When the hafnium titanium nitride Hf$_{2}$Ti$_{3}$N$_{5}$ (space group C2/m) (-2.4% biaxial strain in the (001) plane, other dimensions held) is calculated with PBEsol (remark: doubtful), the E$_{strain}$ is 27.14 meV atom⁻¹.

When the magnesium cadmium sulfide MgCdS$_{2}$ (space group R3m) is calculated with RPBE, the hole eff. mass (directional harmonic avg.) is 0.500 m₀.

We ran r2SCAN+rVV10 on HfNb3Al2C2 (space group P3m1) and found that its density of states within about 0.2 eV of the Fermi energy is 0.348 states/eV per atom.

We ran PBEsol on intermetallic Pt$_{3}$Zn$_{3}$GaSn (space group Amm2) and found that its density of states within about 0.2 eV of the Fermi energy is 0.310 states/eV per atom.

We ran PBEsol+D3(BJ) on Al4 As3 P1 (space group Pmm2) (-2.4% biaxial strain in the (001) plane, other dimensions held) and found that its hole eff. mass (directional harmonic avg.) is 0.394 m₀, its E$_{strain}$ is 14.78 meV atom⁻¹ and its mean in-plane normal stress in the tension-positive convention is -4.747 GPa.

When the lithium aluminum sulfide LiAlS$_{2}$ (space group P3m1) (+1.5% biaxial strain in the (0001) plane) is calculated with PET-OMat-S (machine-learned potential), the mean atomic volume is 20.6 Å3/atom.

When the barium palladium phosphide BaPd$_{2}$P$_{2}$ (space group P4/mmm) is calculated with PET-OMat-S (machine-learned potential), the lowest zone-centre optic mode frequency (negative when imaginary) is 78.63 cm⁻¹.

We ran PET-MAD-S 1.6 (machine-learned potential) on the hafnium tantalum carbide Hf$_{2}$Ta$_{3}$C$_{5}$ (space group C2/m) (remark: without LO-TO splitting) and found that its maximum zone-center phonon frequency (no LO-TO splitting) is 613 cm⁻¹.

When the nickel gallium telluride NiGa$_{2}$Te$_{4}$ (space group P$\bar{4}$2m) is calculated with PET-OMat-S (machine-learned potential), the bulk modulus K is 31 GPa.

When brannerite-type ZnV2O6 (space group C2/m) (-1.6% biaxial strain in the (001) plane) is calculated with r2SCAN, the mean atomic volume is 10.9 Å3/atom. When unstrained ZnV2O6 (C2) is measured, the volume is 11.07 Å³/atom (diffraction).

We ran PBEsol on rock-salt LiCl (space group Fm$\bar{3}$m) (+1.6% uniaxial strain along [001]) (remark: without LO-TO splitting) and found that its maximum zone-center phonon frequency (no LO-TO splitting) is 219 cm⁻¹. In the lab, LiCl (Fm-3m) shows a highest zone-centre phonon of 201 cm⁻¹ (film, far-infrared transmission).

We ran PBEsol on C3 Hf2 N1 Ti2 (space group R3m) (at 12 GPa) and found that its density of states within about 0.2 eV of the Fermi energy is 0.180 states/eV per atom.

When As1 Ca3 Sb1 (space group Pm$\bar{3}$m) is calculated with PET-OMat-S (machine-learned potential) (remark: without LO-TO splitting), the maximum zone-center phonon frequency (no LO-TO splitting) is 303 cm⁻¹.

We ran LDA on intermetallic In$_{3}$Ga$_{2}$ (space group C2/m) (remark: doubtful: it includes the strain energy of another functional's geometry) and found that its E$_{form}$ is 0.08 eV atom⁻¹.

When In4Al2As5Sb (space group P1) is calculated with PET-OMat-S+D3(BJ) (machine-learned potential), the mean atomic volume is 27.5 Å3/atom.

When TiO$_{2}$ (anatase) (-0.75% uniaxial strain along [001]) is calculated with rev-vdW-DF2, the lowest zone-centre optic mode frequency (negative when imaginary) is 122.5 cm⁻¹.